Calculated properties

PBEsol gives CuAu-ordered GaAlAs2 (P-4m2) (under uniaxial strain of +1.6% in the [001] direction) a computed band gap of 0.95 eV.

Tersoff (force field) predicts that ZnO (F-43m) (+2% uniaxial strain along [001]) has an energy relative to the unstrained cell of 1.807 meV/atom and a uniaxial stress, positive in tension of 2.641 GPa.

LDA predicts that TiAlN2 (P4/mmm) has a formation energy of -1.74 eV/atom.

PBEsol gives TlSe-type TlInS2 (I4/mcm) (remark: without LO-TO splitting) a highest zone-center phonon of 330 cm-1.

PBEsol predicts that NbTa3 (P4/mmm) (same cell size and shape as NbMo3) has a mean distance to the nearest neighbour of 2.738 Å and a mean distance from the Ta site to its 8 nearest neighbours of 2.738 Å.

PET-OMAD-S (machine-learned potential) gives KLiS (F-43m) (remark: doubtful: the cell and its end members may not have kept one structure) an energy of mixing from Li2S and K2S in the Fm-3m structure of 239.8 meV/atom.

PET-OMat-S (machine-learned potential) predicts that tetra-auricupride (AuCu) ((001) plane strained biaxially by +1.5%) has an energy relative to the unstrained cell of 0.692 meV/atom and a mean in-plane stress, positive in tension of 0.442 GPa.

PBE gives rock-salt NaBr (Fm-3m) a volume of 27.5 Å³/atom. Experimentally, NaBr (Fm-3m) has a volume of 26.65 Å³/atom (305 K, diffraction).